DFT results

* Heusler LiIrGa₂, +3% biaxial strain in the (001) plane: PBEsol electronic DOS in a window of about ±0.2 eV centered on the Fermi energy 0.395 states/eV per atom, mean Fermi velocity ⟨vF⟩ 7.876 10⁵ m/s, avg. in-plane stress (+ = tension) 2.966 GPa
* InLuO3 (space group P3m1): PBE (remark: without LO-TO splitting) highest-frequency Γ mode without LO–TO splitting 509 cm-1
* tetragonal ordered Al₀.₂₅In₀.₂₅Ga₀.₅Sb (space group P-4m2, No. 115): PBE V/N 31.7 A^3/atom
* thortveitite-type scandium disilicate: PBEsol V/N 11.5 A^3/atom [expt.: volume = 11.47 Å³/atom (diffraction)]
* monoclinic ordered W₀.₅Mo₀.₅O₃ (space group P2₁/m, No. 11): rev-vdW-DF2 heat of formation -2.15 eV atom⁻¹
* monoclinic ordered Zn₀.₅Hg₀.₅Se₀.₇₅Te₀.₂₅ (space group Pm, No. 6), +2.4% uniaxial strain along [100]: LDA elastic strain energy 3.433 meV/atom, uniaxial stress (+ tensile, − compressive) 1.761 GPa
* monoclinic Si₆C₅Ge (space group Cm, No. 8), -4.5% biaxial strain in the (010) plane, other dimensions held: PET-OMAD-S (machine-learned potential) elastic strain energy 77.02 meV/atom, avg. in-plane stress (+ = tension) -25.42 GPa
* tetragonal ordered HgS₀.₄Se₀.₄Te₀.₂ (space group I-4m2, No. 119): PBEsol heat of formation -0.17 eV atom⁻¹
* triclinic MnCu₂S₃O₉ (space group P-1, No. 2): r2SCAN max. atomic spin moment ms 4.500 μ_B
* monoclinic TaPtS₄ (space group P2/m, No. 10): LDA V/N 18.3 A^3/atom
* tetragonal CsO2 (space group I4/mmm), at 6 GPa: rSCAN computed band gap 0.00 eV
* NaCl-type barium selenide: PBE static εr 14.2 [expt.: static permittivity = 10.7]